trigonal ordered GaTe<sub>0.75</sub>Se<sub>0.25</sub> (P3m1) was studied in PET-OMat-S+D3(BJ) (machine-learned potential), where its volume per atom equals 28.6 Å3/atom.

monoclinic Bi<sub>3</sub>Se<sub>4</sub>Br (C2/m) was studied in PBEsol, where its volume per atom equals 28.0 Å3/atom.

Within PBE, HgZnS2 (R3m) is found to have a volume per atom of 23.4 Å3/atom.

Within PBE, hexagonal Lu<sub>2</sub>O<sub>3</sub> is found to have a volume per atom of 12.7 Å3/atom. Experiment gives Lu2O3 (I213) a volume of 13.94 Å³/atom (diffraction).

4H hexagonal Ag was studied in PBE, where its volume per atom equals 17.8 Å3/atom. In experiments on it, the volume is 18.04 Å³/atom (diffraction).

tetragonal ordered Sn<sub>0.125</sub>Si<sub>0.375</sub>Ge<sub>0.5</sub> (I-42m) was studied in r²SCAN, where its volume per atom equals 22.9 Å3/atom.

Within PBEsol, β-Si<sub>3</sub>N<sub>4</sub> ((10-10) in-plane biaxial strain of +1%) is found to have a volume per atom of 10.7 Å3/atom. When unstrained Si3N4 (P63/m) is measured, the volume is 10.42 Å³/atom (diffraction).

InAlP2 (P-4m2) (-1% biaxial strain in the (001) plane) was studied in GFN1-xTB (tight binding), where its volume per atom equals 23.7 Å3/atom.